crystal; symmetry; system; functional; remark; top optical phonon [cm-1]; experimental value
Mg2HgO3; P4/nmm; -; DFT (PBEsol); without LO-TO splitting; 624; -
AgHgPTe₄; Pc, No. 7; -; DFT (PBEsol); without LO-TO splitting; 324; -
Cs₃Au₂I; P4/mmm, No. 123; -; DFT (PBEsol); without LO-TO splitting; 81; -
BiIn₂SbTe₆; Cm, No. 8; -; r²SCAN+D3(BJ); without LO-TO splitting; 169; -
TiPd2In; Fm-3m; -; rVV10; without LO-TO splitting; 175; -
Cr3Si-type V₃As; -; -; MACE-MPA-0 (machine-learned potential); without LO-TO splitting; 206; -
carbon monoxide (CO); Pnma, No. 62; -; PBEsol+D3(BJ); "doubtful: it relaxed to a cell whose proportions differ from the given one's by over 8%; without LO-TO splitting"; 2187; CO (P213): highest zone-centre phonon = 2139 cm⁻¹ (Raman scattering)
Rb₄ClBr₃; Pm-3m, No. 221; +1.2% [110] uniaxial strain; PBEsol+D3(BJ); without LO-TO splitting; 114; -
Ga₂Al₄N₃As₃; P3m1, No. 156; -; DFT (PBEsol); without LO-TO splitting; 689; -
Lu2SSe2; Immm; -; PET-OMAD-S (machine-learned potential); without LO-TO splitting; 263; -
MoSi2-type Au2Al; I4/mmm; +0.5% biaxial strain in the (001) plane; SOGGA; without LO-TO splitting; 206; -
NaLiAl₂Se₄; I-4, No. 82; -; PET-OMAD-S+D3(BJ) (machine-learned potential); "doubtful: it relaxed to a cell whose proportions differ from the given one's by over 8%; without LO-TO splitting"; 388; -
Cs₂NaRhF₆; Fm-3m, No. 225; +3% (001) biaxial strain; DFT (r2SCAN); without LO-TO splitting; 509; -
hafnium oxide (HfO₂); Pbcn, No. 60; -; DFT (r2SCAN); without LO-TO splitting; 787; HfO2 (monoclinic, P21/c): highest zone-centre phonon = 774 cm⁻¹ (highest Raman-active mode, Raman spectroscopy)
Cu₃Ni; Pm-3m, No. 221; -; DFT (r2SCAN); without LO-TO splitting; 269; -
Al₂AsSb; P-4m2, No. 115; -2.4% (001) biaxial strain; PET-OMAD-S (machine-learned potential); without LO-TO splitting; 361; -
BaLaAgS3; Cmcm; -1.5% uniaxial strain along [001]; DFT (r2SCAN); without LO-TO splitting; 277; -
K₃H₂F; Immm, No. 71; -; DFT (PBEsol); without LO-TO splitting; 689; -
indium sulfide (In₂S₃); Fddd, No. 70; -; DFT (PBEsol); without LO-TO splitting; 300; In2S3 (tetragonal defect spinel, I41/amd): highest zone-centre phonon = 367 cm⁻¹ (Raman scattering)
TiPd₂Sn; P4/mmm, No. 123; -; DFT (PBEsol); without LO-TO splitting; 238; -
Ti₃SSe₅; P3m1, No. 156; at p = 2 GPa; r²SCAN+D3(BJ); without LO-TO splitting; 367; -
FeCoNi₂; P4/mmm, No. 123; (001) in-plane biaxial strain of +2%, no out-of-plane cell relaxation; DFT (r2SCAN); without LO-TO splitting; 273; -
TlGeP; P3m1, No. 156; -; PET-MAD-S 1.6 (machine-learned potential); without LO-TO splitting; 357; -
rutile iridium oxide; -; under uniaxial strain of +2% in the [100] direction, other dimensions fixed; DFT (r2SCAN); without LO-TO splitting; 721; unstrained IrO2 (rutile, P42/mnm): highest zone-centre phonon = 752 cm⁻¹ (Raman scattering)
TlHSe; Pm, No. 6; -; rev-vdW-DF2; without LO-TO splitting; 2207; -
IrSbTe; Pca2₁, No. 29; -; PET-MAD-S 1.6 (machine-learned potential); without LO-TO splitting; 203; -
SnSi5; Imm2; -; PET-OMAD-S (machine-learned potential); without LO-TO splitting; 487; -
Pd8Te; I4/mmm; +1% uniaxial strain along [001]; DFT (PBEsol); without LO-TO splitting; 193; -
Sn₂SeS; C2/m, No. 12; -; PET-OMat-S (machine-learned potential); without LO-TO splitting; 181; -
BeZnI3Br; P1; -; rVV10; without LO-TO splitting; 434; -
Rb2LiBi; Cmcm; -; DFT (PBEsol); without LO-TO splitting; 407; -
HfAl₂; P6/mmm, No. 191; -; BLYP; without LO-TO splitting; 370; -